Computed values

At the DFT-r2SCAN level, trigonal In₆Zr₉N₁₃ (indium zirconium nitride) [P-3m1] shows a V/N of 15.3 Å³/atom.
At the DFT (LDA) level, orthorhombic Ni₈P (nickel phosphide) [Cmmm] shows a bulk modulus of 242 GPa.
At the DFT-r2SCAN level, tetragonal ordered Hf₀.₇₅Ti₀.₂₅O₂ [I-42m] shows a V/N of 10.9 Å³/atom.
At the a Pourbaix diagram (r2SCAN, with tabulated energies of ions and oxides) level, cubic Na₂Pb₂(SO₄)₃ [I2₁3] (pH: 7) shows a Pourbaix decomposition energy at pH 7 and 1.23 V of 0.11 eV/atom, a mole fraction of constituent elements other than O and H leached or evolved as gas at 1.23 V, pH 7 of 71 % and a V(O-containing solid products)/V(parent) at pH 7, E = 1.23 V of 0.3.
At the DFT-HSE06 level, Ag6Re2O8TeS [P21] shows a calculated band gap of 2.06 eV.
According to DFT-r2SCAN, the (109) facet of tetragonal Ni₂Pt intermetallic [I4/mmm] (slab: large) has a r²SCAN adsorption energy of H₂O of -0.69 eV, a r²SCAN adsorption energy of NH₃ of -1.09 eV and a r2SCAN adsorption energy difference (H₂O minus NH₃) of 0.40 eV.
According to BEEF-vdW, on RPBE's structures, the (102) surface of Ti2CuAuSi2 [Pmc21] has an energy of adsorption E_ad of hydrogen at the BEEF-vdW level of -0.06 eV.
According to a fit to the RPA's screening (on r2SCAN's bands), trigonal Li₃Ag₂Sc₃In₂O₁₀ [P-3m1] has an inverse range of the dielectric screening of 1.39 Å⁻¹.
According to DFT-r2SCAN, Co3NiPt4 [P4mm] has an E_f of -0.09 eV/atom.
At the r2SCAN+U level, Sn4W4O17 [P1] shows a calculated band gap of 1.55 eV.
At the a learned potential, on slabs that it relaxed and DFT didn't level, Ti6Ga2C3Bi2 [P-3m1] shows an area-weighted surface energy of the Wulff shape (MLIP-relaxed slabs, no DFT relaxation) of 0.51 J m-2, a fractional contribution of the dominant facet family to the Wulff surface area, using MLFF-relaxed rather than DFT-relaxed slabs of 79 %, a flatness of the Wulff construction from slabs optimized with a machine-learned interatomic potential and not with DFT of 6.76, an elongation of the Wulff construction from slabs optimized with a machine learning interatomic potential but not with DFT of 1 and an ECS sphericity from MLFF-relaxed slabs without DFT relaxation of 0.53.
At the r2SCAN+U+rVV10 level, Cu2TaO4Cl [P-1] shows an E_f of -1.76 eV/atom.
At the DFT-r2SCAN level, the (011) facet of orthorhombic Ni₂PtGa₃ intermetallic [P2₁2₁2₁] (NM calculation) shows a surface energy per unit area of 1.46 J m-2.
According to DFT-r2SCAN, orthorhombic Pd₂CuAs₆ (palladium copper arsenide) [Pca2₁] has a calculated density of 7.43 g cm⁻³, an energy above the convex hull of competing phases of 40 meV/atom, an E_coh of 3.45 eV/atom and an electronic DOS g(E_F) of 0.25 per eV per atom.
According to DFT-r2SCAN, the (130) surface of Zr2Mn2FeAl [Cmcm] has a work function of 4.13 eV.
According to DFT-r2SCAN, tetragonal Fe₄GeBAs [P4/mbm] has an E_f of -0.08 eV/atom.
According to DFT-r2SCAN, calcium-ferrite-type CaGa₂O₄ has a donor level depth E_C − E_D (hydrogenic model) of 26.77 meV, an effective Bohr radius of a hydrogenic donor of 18.6 angstrom and a static dielectric constant for point-charge screening of 14.4.
According to DFT-r2SCAN, the (110) surface of Au2GaAl3 [Pn-3m] has a surface energy per unit area of 1.22 J m-2.
According to DFT-HSE06, Na7EuBe8SiO4(AsO4)7 [P1] has a calculated band gap of 2.29 eV.
At the DFT-r2SCAN level, trigonal Tl₂S₃ (thallium sulfide) [P3m1] shows an E_f of -0.15 eV/atom.
According to DFT-r2SCAN, the (106) facet of orthorhombic LaTi₃NbN₅ (lanthanum titanium niobium nitride) [Pmmn] has a surface energy per unit area of 1.20 J m-2.
At the DFT-HSE06 level, β-TaON [P21/c] shows a V/N of 10.6 Å³/atom. Experimentally, TaON (P21/c) has a volume of 10.76 Å³/atom (diffraction).
According to r2SCAN+rVV10, tetragonal Na₂PtSi (sodium platinum silicide) [I4/mmm] (remark: the magnetic order is undecided) has a maximum local magnetic moment of 0.01 Bohr magnetons, a saturation magnetization of 0.01 T and a magnitude of the spin polarisation P at the Fermi energy of 6 %.
At the rev-vdW-DF2 level, hexagonal TiTa₃S₆ (titanium tantalum sulfide) [P6₃/mcm] shows an E_f of -1.31 eV/atom.
At the r2SCAN+rVV10 level, wakefieldite (YVO₄) shows a calculated density of 4.28 g cm⁻³, an energy above the convex hull of competing phases of -192 meV/atom and an E_coh of 6.78 eV/atom. Experiment gives it a density of 4.23 g/cm³ (zircon, single crystal).
At the DFT-r2SCAN level, hexagonal BaO (barium oxide) [P-6m2] shows a bulk modulus of 74 GPa. Experiment gives BaO (halite, Fm-3m) a bulk modulus of 66.2 GPa (298 K, isothermal, K' fixed at 5.7).
According to r2SCAN+rVV10, monoclinic K₄Sc₂S₅ (potassium scandium sulfide) [P2₁/c] has a modulus of elasticity in shear of 19 GPa and a Young's modulus of elasticity of 49 GPa.
According to DFT-HSE06, Cr2ZrO8 [Pmn21] has a calculated direct band gap of 3.70 eV.
According to r2SCAN+U ΔSCF, scaled to measurement, NaSr4Y(BO3)4 [P2/m] has a predicted lowest Ce³⁺ 4f → 5d excitation energy of 2.78 eV.
At the DFT-r2SCAN level, PdOsO4 [Cmmm] shows a V/N of 10.9 Å³/atom.
At the DFT-r2SCAN level, rhombohedral Li₆SrHf₂Zr₂N₈ [R-3m] shows a V/N of 10.9 Å³/atom.
At the r2SCAN+rVV10 level, monoclinic Hg₂ZnTe₃ (mercury zinc telluride) [Cc] shows a modulus of elasticity in shear of 17 GPa and a Young's modulus of elasticity of 44 GPa.